DFT results

Task: estimate the r2SCAN meta-GGA result for MnHf3N4 (space group No. 221).
Answer: volume 11.4 Å³ per atom

Q: What does DFT (PBE) give for BeBO2F (space group No. 4)?
A: The energy of formation is -2.70 eV per atom.

Task: estimate the r²SCAN+U result for NiInF6 (space group No. 2).
Answer: density 4.83 g/cm³ and energy above competing phases 23 meV/atom

Q: What does r2SCAN meta-GGA give for TaVN (space group No. 156)?
A: The energy of formation is -0.94 eV per atom.

Task: estimate the r2SCAN meta-GGA result for γ-indium(III) selenide.
Answer: electronic permittivity by r2SCAN 6.56
When In2Se3 (phase not stated) is measured, the electronic permittivity is 9.53.

Q: What does r²SCAN+rVV10 give for Li2EuSiO4 (space group I-42m)?
A: The calculated band gap is 1.07 eV.

Q: What does r²SCAN+U give for pyrochlore Mn2Sc2O7?
A: The largest atomic moment is 2.64 μB and the magnetisation is 0.63 T.

Q: What does r²SCANh give for Rb2NbSCl5 (space group No. 107)?
A: The net moment is 0.00 μB per atom.

Q: What does r2SCAN meta-GGA give for ZnMo6S8 (space group P1)?
A: The net moment is 0.00 μB per atom.

Q: What does r2SCAN meta-GGA give for Zr2Nb3Si4 (space group No. 92)?
A: The volume is 16.7 Å³ per atom.

Task: estimate the r2SCAN meta-GGA result for orthorhombic TiNiSi (space group No. 62).
Answer: density 5.75 g/cm³, energy above competing phases -81 meV/atom, cohesive energy 5.54 eV/atom and states at Fermi level 0.12 per eV per atom

Task: estimate the HSE06 hybrid DFT result for Cs2HgF4 (space group No. 139).
Answer: calculated least direct gap 5.25 eV, density 5.63 g/cm³ and energy above competing phases -21 meV/atom

Q: What does r²SCAN+rVV10 give for GdBiTe (space group No. 139)?
A: The calculated band gap is 0.00 eV.

Q: What does HSE06 hybrid DFT give for LiIrS2 (space group No. 164)?
A: The net moment is 0.00 μB per atom.

Q: What does r2SCAN meta-GGA give for (H3O)K2(HSO4)(SO4)·H2O (space group No. 1)?
A: The energy of formation is -1.45 eV per atom.

Q: What does r2SCAN meta-GGA give for NaRh6As4 (space group No. 187)?
A: The density is 9.29 g/cm³, the cohesive energy is 4.68 eV/atom and the states at Fermi level is 0.433 per eV per atom.

Q: What does DFT (PBE) give for YPdPb (space group No. 216)?
A: The energy of formation is -0.69 eV per atom.

Task: estimate the r2SCAN meta-GGA result for Ca2Os2O7 (space group Fd-3m).
Answer: largest atomic moment 1.09 μB, magnetisation 0.00 T and lead of parallel spins over the best other order -222 meV per magnetic atom

Task: estimate the HSE06+D3 result for chromium(II) fluoride (space group No. 14).
Answer: largest atomic moment 3.12 μB, magnetisation 0.00 T and lead of parallel spins over the best other order -5 meV per magnetic atom
Experimentally, CrF2 (P21/c) has an ordered moment of 3.96 μB (for Cr, 4.2 K).

Q: What does r2SCAN meta-GGA give for Ti3Fe9Ge4 (space group No. 221)?
A: The density is 7.87 g/cm³, the energy above competing phases is 118 meV/atom, the cohesive energy is 4.66 eV/atom and the states at Fermi level is 0.46 per eV per atom.

Q: What does r2SCAN meta-GGA give for BaCrH8 (space group No. 119)?
A: The volume is 10.1 Å³ per atom.

Task: estimate the r²SCAN with spin-orbit coupling, self-consistent result for TaMnNi2 (space group No. 119).
Answer: self-consistent anisotropy constant K in r2SCAN 4.51 MJ/m³ and self-consistent anisotropy energy per magnetic atom in r2SCAN 1.445 meV

Task: estimate the r2SCAN meta-GGA result for ScPt4Al (space group No. 123).
Answer: bulk modulus 213 GPa

Q: What does DFT (PBE) give for HgIn2Te4 (space group I-42m)?
A: The density is 6.00 g/cm³, the energy above competing phases is 132 meV/atom and the cohesive energy is 2.24 eV/atom.
Experiment gives HgIn2Te4 (defect chalcopyrite (uncertain), I-4) a density of 6.3 g/cm³.

Q: What does r²SCAN+U give for FeClF2 (space group No. 136)?
A: The largest atomic moment is 3.99 μB, the magnetisation is 0.00 T and the lead of parallel spins over the best other order is -85.1 meV per magnetic atom.

Q: What does r²SCAN+rVV10 give for RbMn2SbS (space group No. 107)?
A: The net moment is 0.00 μB per atom.

Task: estimate the r2SCAN meta-GGA result for ZnFe2TcO6 (space group No. 146).
Answer: density 5.93 g/cm³, energy above competing phases 39 meV/atom and cohesive energy 5.04 eV/atom

Task: estimate the r2SCAN meta-GGA result for VMo2P (space group No. 131).
Answer: net moment 0.00 μB per atom

Task: estimate the r2SCAN meta-GGA result for tr6-calcium disilicide.
Answer: shear modulus 43.9 GPa and Young's modulus 108 GPa

Q: What does r²SCAN+U give for Li2NiMn3O8 (space group No. 166)?
A: The largest atomic moment is 2.65 μB, the magnetisation is 0.60 T and the lead of parallel spins over the best other order is -27 meV per magnetic atom.
Measurements on LiNi0.5Mn1.5O4 (cation-ordered cubic spinel, P4332) find an ordered moment of 2.8 μB (for Mn, 5 K, neutron powder diffraction) and a saturation moment per atom of 0.4571 μB (powder, 2 K, VSM magnetization isotherm).

Task: estimate the r2SCAN meta-GGA result for NaCaLuF6 (space group No. 143).
Answer: energy of formation -4.06 eV per atom

Q: What does HSE06 hybrid DFT give for Ba3BN3 (space group No. 123)?
A: The calculated least direct gap is 1.38 eV.